First-principles data

Crystal	Symmetry	Case	lab value	Method	Remark	Result
Y3GaSb4	P3m1	at 8 GPa	-	GGA-PBE	-	cell parameter a 4.877 Å; cell parameter along the c axis 11.96 Å; theoretical density 5.550 g cm⁻³; average distance from each atom to its closest neighbor 2.826 Å; first-shell ⟨d⟩ at the Sb site 2.891 Å
indium copper bromide InCuBr₃	P2₁/c	-	-	DFT-LDA	-	atomic volume 23.8 Å^3/atom
SMoO₆	P2₁/m	-	-	GGA-PBEsol	-	theoretical density 3.619 g cm⁻³; average distance from each atom to its closest neighbor 1.637 Å; cell parameter a 4.311 Å; b 4.876 Å; cell parameter along the c axis 9.781 Å; cell angle beta (conventional cell) 91.47 °
Cd2Zn3S3Se2	R3m	-3% uniaxial strain along [0001]	-	r²SCAN	-	atomic volume 22.8 Å^3/atom
Re2SSe3	P3m1	-	-	DFT-LDA	-	E_form -0.18 eV/atom
In₂GaP₂Bi	P3m1	-	-	DFT-LDA	-	atomic volume 26.6 Å^3/atom
aluminum antimonide AlSb	Pmmn	(100) biaxial strain, ε = +0.8%	unstrained AlSb (F-43m): volume 28.86 Å³/atom (diffraction)	GGA-PBE	-	atomic volume 24.0 Å^3/atom
SnGeSe₂	Cm	-	-	B3PW91	doubtful: the step to a band edge, which was taken from another method's bands, may not hold here	theoretical band gap 0.30 eV
HfSnO4	P-4m2	-	-	GW (G0W0@PBE)	-	theoretical lowest direct bandgap 3.083 eV
Ca₂OF₂	Cmmm	under 3 GPa	-	r²SCAN	-	maximum first-shell bond length around calcium 2.428 Å; volume change -4.531 %
NaF	P63/mmc	-	NaF (Fm-3m): band gap 11.5 eV (approximate)	HSE	-	theoretical lowest direct bandgap 7.930 eV
Ni-Co-Al compound Ni₃Co₃Al₂	P6̄m2	in the unit cell of Ir₃Co₃Al₂	-	DFT-LDA	-	total magnetic moment per atom 0.53 μB per atom